DFT results

Formula & Symmetry & System & Theory & Remark & Result & measured \\
\hline
B$_4$HfV & Pmma, No. 51 & 2 + 2 superlattice & TPSS & - & E$_f$ -0.85 eV/atom & - \\
AlCuHg$_2$Te$_4$ & I$\bar{4}$2m, No. 121 & - & HLE17 & - & harmonic average of the effective mass of holes over crystal directions 0.168 m_0 & - \\
AuK$_4$RbSb$_2$ & R$\bar{3}$m, No. 166 & - & vdW-DF3-opt1 & - & harmonic average of the effective mass of holes over crystal directions 0.735 m_0 & - \\
Au$_2$CaMgSi & I$\bar{4}$m2, No. 119 & - & DFT-r2SCAN & - & electronic DOS in a window of about ±0.2 eV centered on the Fermi energy 0.489 states/eV per atom; ħω_p (directional average) 5.398 eV; free-carrier plasma energy in the ab plane 5.372 eV; ω$_p$ ∥ c 5.450 eV; direction-averaged resistivity scaling figure of merit (ρ$_{0λ}$) 12.05 10⁻¹⁶ Ω m²; ρλ figure of merit for basal-plane transport 11.54 10⁻¹⁶ Ω m² & - \\
CN$_2$Ta$_2$W & Pm, No. 6 & on the lattice of Ta2NbCN2 & DFT-HSE06 & - & electronic DOS in a window of about ±0.2 eV centered on the Fermi energy 0.099 states/eV per atom & - \\
AlNi$_2$Ta & P4/mmm, No. 123 & - & DFT-r2SCAN & - & volumetric mass density 10.51 g/cm³; mean nearest-neighbour (NN) spacing 2.513 Å; lattice parameter a 2.801 Å; lattice constant c 6.552 Å; avg. NN distance at the Ni site (13 neighbors) 2.669 Å & - \\
Heusler AlNbRu$_2$ & - & +1.6% uniaxial strain along [001], other dimensions held & DFT-HSE06 & doubtful & computed minimum direct band gap 0.532 eV & - \\
Ag$_3$Ru$_3$W$_2$ & Amm2, No. 38 & - & PET-OMAD-S (machine-learned potential) & without LO-TO splitting & maximum zone-center phonon frequency (no LO-TO splitting) 231 cm-1 & - \\
Cl$_4$CuNa$_3$ & I$\bar{4}$2m, No. 121 & - & mBEEF & - & atomic volume 26.2 Å3/atom & - \\
Ag$_2$CdSe$_4$Sn & I$\bar{4}$2m, No. 121 & - & DFT-r2SCAN & - & lowest optical phonon frequency at Γ (imaginary shown as negative) 26.96 cm-1 & - \\
GeHf$_2$O$_8$Si & C222, No. 21 & - & SCAN+rVV10 & - & E$_f$ -3.04 eV/atom & - \\
BeCdO$_2$ & I$\bar{4}$2d, No. 122 & at 4.5 GPa & DFT-PBEsol & - & atomic volume 10.1 Å3/atom & - \\
AuCuGeS$_4$Zn & I$\bar{4}$, No. 82 & - & DFT-PBEsol & - & shear modulus (VRH average) 24.85 GPa; VRH-averaged elastic modulus E 67.70 GPa; single-crystal elastic constant C11 105.1 GPa; single-crystal elastic constant C12 68.41 GPa; single-crystal elastic constant C13 70.91 GPa; single-crystal elastic constant C33 107.1 GPa & - \\
O$_3$PdSr & C2/m, No. 12 & +1% biaxial strain in the (010) plane & B3PW91 & - & computed minimum direct band gap 3.598 eV & - \\
PdSi$_3$Ti$_4$ & P4/mmm, No. 123 & - & PET-MAD-S 1.6 (machine-learned potential) & without LO-TO splitting & maximum zone-center phonon frequency (no LO-TO splitting) 356 cm-1 & - \\
wurtzite boron monoarsenide & - & - & DFT-PBEsol & - & highest Γ-point phonon frequency of the simulation cell 701.4 cm-1 & - \\
Al$_2$ScZn & F$\bar{4}$3m, No. 216 & - & PET-OMat-S (machine-learned potential) & - & atomic volume 17.4 Å3/atom & - \\
V2Zn5In & C222 & - & PBEsol+DMFT & - & largest paramagnetic-state d-shell local moment at long times 3.133 μ_B; maximum short-time (τ = 0) d-shell moment 3.444 μ_B & - \\
Cu2SnTe3 & Imm2 & - & DFT-r2SCAN & without LO-TO splitting & maximum zone-center phonon frequency (no LO-TO splitting) 185 cm-1 & - \\
tetradymite-type Bi$_2$SeTe$_2$ & R$\bar{3}$m, No. 166 & +5.4% shear strain between [11-20] and [1-100] & DD-r2SCANH & - & computed minimum direct band gap 0.572 eV & Bi2SeTe2 (R-3m): band gap 0.3 eV (n-type) \\
C$_2$Ge$_3$Ta$_2$Zr$_3$ & Fmmm, No. 69 & - & DFT-HSE06 & doubtful: the cell and its end members may not have kept one structure & alloy formation enthalpy from the Pm$\bar{3}$m parent compounds Zr$_3$TaC and Ge$_3$TaC -126.4 meV/atom & - \\
SeZr$_2$ & P6$_3$/mmc, No. 194 & +1% biaxial strain in the (11-20) plane & DFT (LDA) & - & electronic DOS in a window of about ±0.2 eV centered on the Fermi energy 0.531 states/eV per atom; elastic strain energy 2.885 meV/atom; average in-plane stress (tensile positive) 2.180 GPa & - \\
BS$_3$Sc & C2/m, No. 12 & - & evGW0@r2SCAN & - & computed E$_g$ 2.44 eV & - \\
AlHgIS & P3m1, No. 156 & - & DFT-PBEsol & doubtful: it relaxed to a cell whose proportions differ from the given one's by over 8% & electron effective mass m* 0.23 m_0 & - \\
In3Al3P5As & Cm & - & HISS & - & atomic volume 23.0 Å3/atom & - \\
CaRhO6Br & P312 & - & LAK & - & atomic volume 12.5 Å3/atom & - \\
AsCuNa$_2$Te$_4$ & I$\bar{4}$2m, No. 121 & - & DFT (LDA) & - & electronic DOS in a window of about ±0.2 eV centered on the Fermi energy 0.676 states/eV per atom & - \\
Al$_5$GaN$_6$ & P31m, No. 157 & - & DFT-HSE06 & - & electron effective mass m* 0.30 m_0 & - \\
Ir$_2$MgSn$_2$ & P$\bar{3}$m1, No. 164 & - & DFT-PBEsol & without LO-TO splitting & maximum zone-center phonon frequency (no LO-TO splitting) 301 cm-1 & - \\
rhombohedral barium titanium oxide & - & -2.4% uniaxial strain along [1-100], other dimensions held & PET-OMat-S+D3(BJ) (machine-learned potential) & - & elastic strain energy 6.373 meV/atom; uniaxial stress (tension positive) -6.662 GPa & - \\
orthorhombic calcium zirconium trioxide & Pnma, No. 62 & - & DFT-HSE06 & - & computed E$_g$ 5.64 eV & - \\
zinc-blende GaN & F-43m & -3% biaxial strain in the (110) plane & Stillinger-Weber (force field) & - & atomic volume 11.1 Å3/atom & unstrained GaN (P63mc): volume 11.52 Å³/atom (diffraction) \\